| Formula | Symmetry | Case | Theory | Result | expt. |
|---|---|---|---|---|---|
| gamma-TiAl | P4/mmm, no. 123 | at 20 GPa | r2SCAN meta-GGA | density of states within about 0.2 eV of the Fermi level 0.736 states/eV per atom; mean Fermi velocity 4.363 10⁵ m/s; Drude plasma energy (mean over directions) 5.488 eV; Drude plasma energy (in the basal plane) 5.667 eV; Drude plasma energy (along c) 5.109 eV; resistivity times mean free path, ρλ (mean over directions) 8.091 10⁻¹⁶ Ω m² | - |
| Pt₂Al₃ | P-3m1, no. 164 | +0.5% uniaxial strain along [0001] | DFT-LDA | theoretical band gap 0.0 eV | - |
| ordered Sn₀.₂₅Si₀.₇₅ | P3m1, no. 156 | +1% biaxial strain in the (0001) plane | DFT (PBE) | volume 24 Å³ per atom | - |
| zinc-blende GaAs | F-43m | - | DFT (PBEsol) | volume 23 Å³ per atom | volume 22.59 Å³/atom (diffraction) |
| GeSi3 | P-4m2 | +1.5% shear strain between [110] and [001] | DFT (PBEsol) | lowest optical phonon at the zone centre (negative if imaginary) 113.5 cm⁻¹; mean lattice thermal conductivity at 300 K 65.01 W/(m K); lattice thermal conductivity across the c axis at 300 K 68.70 W/(m K); lattice thermal conductivity along the c axis at 300 K 57.64 W/(m K); mean lattice thermal conductivity at 300 K with a single isotope of each element 71.81 W/(m K) | Si0.75Ge0.25 (alloy, amorphous): thermal conductivity 0.76 W/(m K) (298 K, cross-plane, sputtered film), thermal conductivity 0.76 W/(m K) (298 K, sputtered film, out-of-plane) |
| ordered K₀.₂₅Na₀.₇₅I | Pm-3m, no. 221 | - | DFT (PBE) | longitudinal speed of sound in a polycrystal 2.645 km/s; transverse speed of sound in a polycrystal 1.481 km/s; elastic Debye temperature 146.0 K | - |
| PbTiO3 | P4mm | at 4 GPa | DFT (PBEsol) | elastic Debye temperature 421.4 K | PbTiO3 (P4mm) at ambient pressure: Debye temperature 337 K (polycrystal, calorimetric, specific heat) |
| zinc-blende ZnS | F-43m | +1% biaxial strain in the (001) plane | Stillinger-Weber (force field) | energy relative to the unstrained cell 1.008 meV/atom; mean in-plane stress, positive in tension 0.810 GPa | - |